First-principles data

When YScCS in P-3m1 is calculated with DFT (r2SCAN), the volume is 17.3 Å³ per atom.
We ran DFT (r2SCAN) on SrAu2Al2 in I4/mmm and found that its lattice constant a is 4.348 Å, its lattice constant c is 11.37 Å, its density is 8.273 g/cm³ and its mean distance to the nearest neighbour is 2.747 Å.
We ran DFT (PBEsol) on orthorhombic Au₂GeSSe₂ in No. 44 and found that its formation energy is -0.02 eV per atom.
We ran r²SCAN+SOC on tetragonal Pd₄CuAl₃ in No. 123 and found that its formation energy is -0.75 eV per atom.
Experimentally, CaMg2Bi2 (P-3m1) at ambient pressure has a volume of 29.76 Å³/atom (diffraction). When trigonal CaMg₂Bi₂ in No. 164 (at 2 GPa) is calculated with WC, the volume is 28.2 Å³ per atom.
When half-Heusler TiPtGe in No. 216 (-0.8% biaxial strain in the (001) plane) is calculated with PBEsol on HSE06 bands with spin–orbit coupling, the hole mobility at 300 K (mean over directions) is 76.95 cm²/(V s), the hole mobility at 300 K (in the strained plane, on average) is 79.27 cm²/(V s) and the hole mobility at 300 K (normal to the strained plane) is 72.31 cm²/(V s).
We ran DFT (LDA) on Mg2SrS3 in P-3m1 and found that its bulk modulus is 73 GPa.
When trigonal Ga₂Al₂N₃P in No. 156 (+1.6% biaxial strain in the (0001) plane) is calculated with HSE12s, the volume is 12.9 Å³ per atom.
We ran DFT (r2SCAN) on ZrW2MoSi8 in Pmmm and found that its electron-phonon coupling constant λ is 0.216 and its electrons' mean free path at 300 K is 14.02 nm.
When orthorhombic Ca₂Pd₃ in No. 71 is calculated with optB88-vdW, the density of states within about 0.2 eV of the Fermi level is 0.351 states/eV per atom.
We ran hybrid DFT (HSE06) on AlPS2Se2 in P1 and found that its volume is 25.0 Å³ per atom.
When monoclinic Na₂MgZrSe₄ in No. 10 (+1% biaxial strain in the (010) plane) is calculated with DFT (PBEsol), the volume is 23.0 Å³ per atom.
We ran hybrid DFT (HSE06) on tetragonal AgPbSeF in No. 129 (-1.5% biaxial strain in the (001) plane) and found that its computed smallest direct gap is 2.408 eV.
We ran rev-vdW-DF2 on antiperovskite Ca3SnO in Pm-3m (-4.5% uniaxial strain along [111], other dimensions held) (remark: without LO-TO splitting) and found that its highest zone-center phonon frequency is 359 cm⁻¹.
We ran DFT (r2SCAN) on tetragonal NbCo₃Al₂ in No. 123 (at 20 GPa) and found that its volume is 11.2 Å³ per atom.
We ran r²SCAN+D3(BJ) on monoclinic Ta₄NbW in No. 12 (-0.8% biaxial strain in the (010) plane) and found that its density of states within about 0.2 eV of the Fermi level is 1.073 states/eV per atom, its energy relative to the unstrained cell is 2.231 meV/atom and its mean in-plane stress, positive in tension is -2.551 GPa.
We ran hybrid DFT (HSE06) on cubic FeIr₇ in No. 225 (remark: not the ground state) and found that its formation energy is -0.11 eV per atom.
We ran rVV10 on trigonal HfTiSe₂Te₂ in No. 156 (remark: without LO-TO splitting) and found that its highest zone-center phonon frequency is 267 cm⁻¹.
When Mg4ZnSe5 in R3m (-1.5% uniaxial strain along [1-100]) is calculated with DFT (PBEsol), the computed band gap is 1.84 eV.
We ran MACE-MPA-0 (machine-learned potential) on orthorhombic Ti₂TaAl₅ in No. 25 and found that its volume is 16.0 Å³ per atom.
When rhombohedral AuGaO₂ in No. 166 is calculated with MACE-MPA-0 (machine-learned potential), the formation energy is -1.28 eV per atom.
We ran DFT (PBEsol) on tetragonal CrRh₄ in No. 87 and found that its net magnetic moment is 0.26 μB per atom.
We ran DFT (PBEsol) on NiAs-type SnCu in No. 194 (-2.4% biaxial strain in the (10-10) plane) (remark: doubtful) and found that its energy relative to the unstrained cell is 8.759 meV/atom.
We ran DFT (r2SCAN) on SrCaSb4 in P-1 (-0.5% biaxial strain in the (001) plane) and found that its longest distance from Ca to its first shell of neighbours is 4.198 Å and its strain normal to the (001) plane is 0.429 %.